compound & symmetry & case & theory & remark & result & experimental value \\
\hline
Ga3AlAs4 & P3m1 & +1.5% biaxial strain in the (0001) plane & DFT-PBEsol & - & out-of-plane strain ε$_{⊥}$ for the (0001) orientation -0.634 % & - \\
InP3O9 & Cc & -1.5% biaxial strain in the (001) plane & DFT (r2SCAN) & - & atomic volume 13.1 Å^3/atom & unstrained InP3O9 (Cc): volume 13.12 Å³/atom (diffraction) \\
MgCu$_{2}$ Laves phase & - & at a pressure of 15 GPa & DFT-PBEsol & - & DOS near E$_{F}$ (about ±0.2 eV) 0.406 states/eV per atom; temperature of fusion (T$_{fus}$) 1469 K & MgCu2 (Fd-3m) at ambient pressure: melting point 819 °C (thermal analysis) \\
Ga4TeSe2S & R3m & -1.2% biaxial strain in the (0001) plane & CHGNet 0.3.0+D3(BJ) (machine-learned potential) & - & strain energy 1.867 meV/atom; mean in-plane normal stress in the tension-positive convention -0.986 GPa & - \\
ordered Si$_{0.625}$Ge$_{0.375}$ & P$\bar{4}$3m & under uniaxial strain of -2.25% in the [110] direction & DFT-PBE & without LO-TO splitting & highest Γ-point phonon frequency 466 1/cm & - \\
TiO$_{2}$ & P3$_{2}$21 & - & DFT-PBEsol & - & calculated energy band gap 3.39 eV & TiO2 (anatase, I41/amd): band gap 3.26 eV \\
CaPbHf2O6 & Pmm2 & - & DFT-PBEsol & doubtful & E$_{form}$ -3.03 eV atom⁻¹ & - \\
CdHg$_{2}$Zn$_{2}$S$_{5}$ & Imm2 & - & DFT (r2SCAN) & - & unit-cell parameter a 4.002 Å; unit-cell parameter b 20.35 Å; lattice constant c 5.673 Å; density ρ 5.783 g/cm³; avg. NN distance r$_{NN}$ 2.415 Å; shortest Hg–neighbor distance in the first coordination shell 2.551 Å & - \\
PtPd2Ni5Si8 & Pm & - & PET-OMat-S (machine-learned potential) & - & modulus of rigidity (Hill average) 58.55 GPa; Hill-averaged Young's modulus 156.4 GPa & - \\
wurtzite GaP & P63mc & - & DFT (r2SCAN) & - & atomic volume 20.3 Å^3/atom & GaP (F-43m): volume 20.24 Å³/atom (diffraction) \\
anatase-type SnO$_{2}$ & - & - & HSEsol & - & calculated energy band gap 3.13 eV & SnO2 (phase not stated): band gap 3.6 eV (macroscopic bulk) \\
FePtPd$_{2}$ & Fm$\bar{3}$m & - & DFT-PBEsol & - & DOS near E$_{F}$ (about ±0.2 eV) 0.839 states/eV per atom; avg. Fermi velocity v$_{F}$ 2.967 10⁵ m/s; spin polarization near the Fermi level -20.63 %; largest local spin magnetic moment μ$_{spin}$ 3.215 μ_B & - \\
Al$_{4}$TeSe$_{2}$S & P3m1 & sheared by +2.25% between the [1$\bar{1}$00] and [11$\bar{2}$0] axes & PBE+D3(BJ) & - & electron band mass 0.44 m_e & - \\
In$_{2}$GaAl$_{2}$Sb$_{5}$ & Imm2 & sheared by +4.5% between the [010] and [100] axes & PET-MAD-S 1.6+D3(BJ) (machine-learned potential) & - & strain energy 2.959 meV/atom; τ 0.696 GPa & - \\
MoSTe & R3m & - & HSE06@PBE & - & calculated E$_{g}$^dir 2.010 eV & - \\
FePtNi & Imm2 & - & LAK & - & magnetic moment per atom 1.41 μ_B/atom & - \\